Computed values

Crystal  Symmetry  Case  experiment  Method  Remark  Result
fergusonite YTaO4  C2/c  Ga atom occupying a Ta lattice site (Ga_Ta), substitution level 1/4  undoped YTaO4 (C2/c): band gap = 5.0 eV (transmittance)  DD-RSH-CAM  doubtful  computed largest E_g near the Fermi energy 3.983 eV
(101)-oriented tetragonal MoFe2Pt3 surface  P4/mmm  thickness t = 10.5 Å  -  WC  -  electron work function 4.59 eV
orthorhombic Cs2UO4  Cmmm  neutral O monovacancy (V_O) (4-fold site), periodic cell with 28 atoms  -  PBEsol  -  total spin magnetic moment of the cell 2 μ_B; maximum local spin moment 0.388 μ_B
tetragonal Cu2GaAlS4  I-42m  Cl atom occupying a S lattice site (Cl_S), substitution level 1/16  -  PBEsol  doubtful  total spin magnetic moment of the cell 0.111 μ_B; maximum local spin moment 0.028 μ_B
Zr2PtSi2  P4/mbm  (100) surface, 6.3 Å film  -  HISS+SOC  -  computed lowest direct bandgap 0.496 eV
orthorhombic MoPd7  Fmmm  Cu atom occupying a Pd lattice site (Cu_Pd) (next to 2 Mo and 10 Pd), substitution level 1/28  -  HSE06  doubtful: it includes the strain energy of another functional's geometry  substitutional energy 0.25 eV
Sn4Ge3Si3  Cm  Pb substituting for Ge (site 1 of 3), 1 in 9  -  HSE06  doubtful: it includes the strain energy of another functional's geometry  substitutional energy 0.27 eV
tetragonal SrRuO3  I4/mcm  Al atom occupying a Ru lattice site (Al_Ru), 12.5% Al-doped  -  r²SCAN  -  density of electronic states g(E) within roughly 0.4 eV on either side of the Fermi level 0.212 states/eV per atom; spin polarization near the Fermi level -75.69 %; total spin magnetic moment of the cell 15 μ_B; maximum local spin moment 1.367 μ_B
TaSn2Pt2Se10  P-3m1  neutral Ta-on-Sn antisite, 45-atom cell  -  optB88-vdW  -  density of electronic states g(E) within roughly 0.4 eV on either side of the Fermi level 0.249 states/eV per atom
(110)-oriented tetragonal Sr4ZnIn3 surface  P4/mmm  thickness t = 11.1 Å  -  MACE-MPA-0 (machine-learned potential)  -  surface energy σ 0.44 J/m²
orthorhombic ScBiFe2O6  Amm2  neutral O monovacancy (V_O) (next to 1 Fe), 30-atom host supercell, chemical potentials taken from the elemental phases  -  r²SCAN+rVV10  not the ground state; doubtful: it includes the strain energy of another functional's geometry  formation energy E_f 3.96 eV
4H-BaRuO3  P63/mmc  Cs substituting for Ba (site 1 of 2), 1 in 8  -  BEEF-vdW  doubtful: it includes the strain energy of another functional's geometry  substitutional energy 3.51 eV
tetragonal MgLaIrGe2  I-4m2  -  -  r²SCAN  -  density of electronic states g(E) within roughly 0.2 eV on either side of the Fermi level 0.429 states/eV per atom
rhombohedral FeCo4Ga3  R-3m  Ir atom occupying a Co lattice site (Ir_Co) (8-fold site), substitution level 1/16  -  PBEsol+DMFT  -  largest persistent d-electron local moment in the paramagnet 2.593 μ_B; max. d-shell μ_inst 2.792 μ_B
tetragonal W5RuIr4  P4/mmm  -  -  HSE06  -  density of electronic states g(E) within roughly 0.2 eV on either side of the Fermi level 0.410 states/eV per atom
triclinic HgGa2S2Se2  P1  neutral S monovacancy (V_S) (site 2 of 2), 35-atom host supercell, chemical potentials taken from the elemental phases  -  LDA  doubtful: it includes the strain energy of another functional's geometry  formation energy E_f 2.55 eV